Calculated properties

When unstrained LuH2 (Fm-3m) is measured, the highest zone-centre phonon is 1200 cm⁻¹ (powder, Raman spectroscopy). When fluorite-type lutetium dihydride ((001)-plane biaxial strain: +1.5%) is calculated with GGA-PBEsol (remark: without LO-TO splitting), the highest zone-center phonon is 1188 cm⁻¹.
When AlB2-type molybdenum diboride (8 GPa) is calculated with GGA-PBE, the density of states within about 0.2 eV of the Fermi level is 0.485 states/eV per atom and the mean Fermi velocity is 6.533 10⁵ m/s.
When unstrained NaBr (NaCl structure, Fm-3m) is measured, the band gap is 7.5 eV. We ran GW (G0W0@LDA) on rock-salt sodium bromide (uniaxial [001] strain of +2%) and found that its calculated smallest direct gap is 6.497 eV.
When B2AsSb in R3m (uniaxial [0001] strain of +3%) is calculated with GGA-PBEsol, the longitudinal speed of sound in a polycrystal is 6.500 km/s, the transverse speed of sound in a polycrystal is 4.170 km/s and the elastic Debye temperature is 539.8 K.
We ran PET-OMAD-S (machine-learned potential) on LuZnSn in F-43m (remark: without LO-TO splitting) and found that its highest zone-center phonon is 174 cm⁻¹.
We ran LDA (VWN) on Au5Pd in R32 and found that its density of states within about 0.2 eV of the Fermi level is 0.321 states/eV per atom.
We ran GGA-PBEsol on Pb (lead) in I41/amd and found that its lowest optical phonon at the zone centre (negative if imaginary) is 18.15 cm⁻¹.
In the lab, SnO2 (P42/mnm) shows a volume of 11.92 Å³/atom (diffraction). When rutile SnO2 in P42/mnm is calculated with GGA-PBEsol, the volume is 12 Å³ per atom.
As measured, VRu (Pm-3m) has a volume of 13.50 Å³/atom (diffraction). When B2 VRu in Pm-3m is calculated with r²SCAN, the volume is 13 Å³ per atom.
We ran GGA-PBEsol on SiSe2 (silicon diselenide) in P41212 and found that its elastic Debye temperature is 225.3 K.
When CaMg2Sb2 in P-3m1 is calculated with WC, the hole mass (harmonic mean over directions) is 0.210 m_e.
When rock-salt tin monophosphide is calculated with GGA-PBEsol, the phonon-limited resistivity at 300 K is 7 μΩ cm.
Experiment gives ZnS (P63mc) an electron mass of 0.28 m_e (experimental value quoted from Madelung's 1992 compilation). When wurtzite zinc sulfide in P63mc is calculated with mBJ, the electron effective mass is 0.27 electron masses.
When ZnSe (F-43m) is measured, the hole mass is 0.6 m_e (zincblende, 300 K), the shear modulus is 29.1 GPa, the Young's modulus is 69 GPa, the C11 is 80 GPa (300 K) and the C12 is 48.8 GPa (298 K). We ran GGA-PBEsol on ZnSe (zinc selenide) and found that its hole mass (harmonic mean over directions) is 0.216 m_e, its shear modulus (Hill average) is 28.78 GPa, its Young's modulus (Hill average) is 75.25 GPa, its elastic constant C11 is 88.94 GPa and its elastic constant C12 is 53.06 GPa.
We ran GGA-PBEsol on ordered Al0.5Ga0.5N in P-4m2 and found that its density is 4.734 g/cm³, its mean distance to the nearest neighbour is 1.915 Å, its lattice constant a is 3.143 Å, its lattice constant c is 8.858 Å and its mean distance from the Ga site to its 4 nearest neighbours is 1.945 Å.
Experiment gives CdS (P63mc) a C33 of 93.97 GPa (quoted from Bolef et al.), a C44 of 15.3 GPa (greenockite, single crystal, 298 K, constant electric field), a Poisson's ratio of 0.38 (hexagonal, 293 K, polycrystal average from single-crystal data), a longitudinal speed of sound of 4.5 km/s (300 K), a transverse speed of sound of 1.79 km/s and a Debye temperature of 219 K. When wurtzite cadmium sulfide is calculated with PBE+D3(BJ), the elastic constant C33 is 89.43 GPa, the elastic constant C44 is 13.49 GPa, the Poisson's ratio (Hill average) is 0.376, the longitudinal speed of sound in a polycrystal is 4.088 km/s, the transverse speed of sound in a polycrystal is 1.824 km/s and the elastic Debye temperature is 207.8 K.